First-principles data

In experiments on AlN (F-43m), the static permittivity is 8.07 (film, from the ellipsometric dielectric function). Within DFT (r2SCAN), zinc-blende AlN (+1.6% (001) biaxial strain) is found to have a static εr of 8.2.
ordered Ga₀.₅Al₀.₅P (P3m1) ([112̄0] axis strained uniaxially by -3%) was studied in DFT (r2SCAN), where its static εr equals 10.4.
Within DFT (PBEsol), Cs₂GeCl₆ (Fm3̄m) (-2.25% (001) biaxial strain) is found to have a static εr of 5.7.
Within DFT (PBEsol), ordered ZnS₀.₆Se₀.₄ (R3m) is found to have a static εr of 9.5.
Measurements on AgCl (Fm-3m) find a static permittivity of 12.3 (at 2 MHz). Within DFT (PBEsol), rock-salt AgCl (Fm3̄m) is found to have a static εr of 12.2.
Experiment gives GaN (F-43m) a static permittivity of 9.4 (zincblende, 300 K). zinc-blende GaN (F-43m) was studied in DFT (PBE), where its static εr equals 11.0.
ZrSiC₂ (P6₃mc) (-2.25% uniaxial deformation along [0001], cell otherwise fixed) was studied in DFT (r2SCAN), where its static εr equals 17.3.
Experimentally, unstrained CaO (NaCl type, Fm-3m) has a static permittivity of 11.8. rock-salt CaO (+1% (001) biaxial strain) was studied in r2SCAN+D3(BJ)-ATM, where its static εr equals 14.4.
GaAlB2N4 (R3m) was studied in DFT (PBEsol), where its static εr equals 10.3.
KNbS3 (R3m) was studied in DFT (PBE), where its static εr equals 27.1.
As measured, SiC (R3m) has a static permittivity of 9.66 (15R, in the basal plane, 300 K). Within DFT (PBEsol), 15R-SiC is found to have a static εr of 10.6.
Within DFT (PBEsol), Ba2ZnMoO6 (Fm-3m) (at 8 GPa) is found to have a static εr of 28.7.
K2ClBr (R-3m) was studied in DFT (PBEsol), where its static εr equals 5.3.
In the lab, unstrained SnO2 (cassiterite, P42/mnm) shows a static permittivity of 14 (natural mineral grains). Within DFT (PBE), rutile SnO₂ (P4₂/mnm) (+1% (001) biaxial strain) (remark: doubtful) is found to have a static εr of 13.0.
Within DFT (PBEsol), Al₂GaPAs₂ (P3m1) ((0001) plane strained biaxially by +2%, remaining dimensions unchanged) (remark: doubtful) is found to have a static εr of 13.0.
Within DFT (PBE), Al₃As₂Sb (I4̄m2) (-1% (001) biaxial strain) (remark: doubtful) is found to have a static εr of 12.5.
In experiments on unstrained MoNa2O4 (α, Fd-3m), the static permittivity is 4.1 (ceramic, at 13.394 GHz, sintered at 660 °C). Within DFT (r2SCAN), MoNa₂O₄ (Fd3̄m) (+2% (001) biaxial strain) is found to have a static εr of 6.5.
Experiment gives unstrained MgO (halite, Fm-3m) a static permittivity of 9.7. MgO (Fm3̄m) (+3% (111) biaxial strain) was studied in DFT (PBEsol), where its static εr equals 11.8.
In experiments on AlSb (F-43m), the static permittivity is 11 (300 K). AlSb (F4̄3m) was studied in DFT (LDA), where its static εr equals 13.1.
As measured, unstrained BN (phase not stated) has a static permittivity of 7.1 (298 K, from infrared measurement). Within DFT (PBE), wurtzite BN ([11̄00] axis strained uniaxially by +1.2%) is found to have a static εr of 6.9.
Within DFT (PBEsol), tetragonal YOCl (P4/nmm) (+3% biaxial strain in the (001) plane, other dimensions held) is found to have a static εr of 30.9.
PtK₂C₂ (P3̄m1) (+3.6% [112̄0]/[11̄00] shear strain) was studied in DFT (PBE) (remark: doubtful), where its static εr equals 13.9.
In the lab, Ta2O5 (phase not stated) shows a static permittivity of 25 (bulk material). Ta₂O₅ (Cmmm) (P2/m starting geometry) was studied in DFT (PBEsol) (remark: doubtful), where its static εr equals 126.5.
Experiment gives TiO2 (phase not stated) a static permittivity of 90 (ceramic, at 1 MHz). Within DFT (PBEsol), TiO₂ (P3₁21) is found to have a static εr of 8.1.
ordered AlSe₀.₅S₀.₅ (P3̄m1) (cell parameters taken from Ga₂SeS) was studied in PBE+D3(BJ), where its static εr equals 8.4.
ZrSSe (P3m1) was studied in PBE+D3(BJ) (remark: doubtful), where its static εr equals 43.6.
In experiments on HfO2 (phase not stated), the static permittivity is 25 (gate dielectric). Within DFT (PBE), cotunnite HfO₂ (+1% (010) biaxial strain) is found to have a static εr of 31.3.
Within DFT (PBEsol), ScCuSSe (Pmm2) is found to have a static εr of 12.1.
Experiment gives TiSrO3 (Pm-3m) a static permittivity of 316.3 (at room temperature, by microwave cavity resonance, on a single crystal). Within DFT (PBEsol), cubic TiSrO₃ (Pm3̄m) (pressure: 16 GPa) is found to have a static εr of 132.3.
PdRb₂F₆ (Fm3̄m) (-2% (001) biaxial strain) was studied in DFT (PBEsol), where its static εr equals 5.5.
ZnCdCaS₃ (P3m1) (+1% (0001) biaxial strain) was studied in DFT (PBE), where its static εr equals 9.9.
Within DFT (PBEsol), ordered Mg₀.₇₅Zn₀.₂₅O (Pmmm) ([100] axis strained uniaxially by -3%) is found to have a static εr of 12.3.